Computed values

crystal  space group  case  functional  volume [Å³/atom]  expt.
Fe3AlO6  R3, No. 146  -0.8% uniaxial strain along [0001]  DFT (PBE)  10  -
B2NP  R3m, No. 160  -  DFT (PBEsol)  9  -
rhombohedral Sb  R-3m  -  PBE+D3  31  volume = 30.14 Å³/atom (diffraction)
MnFe2  C2/m, No. 12  -2.4% uniaxial strain along [001]  DFT (PBEsol)  10  -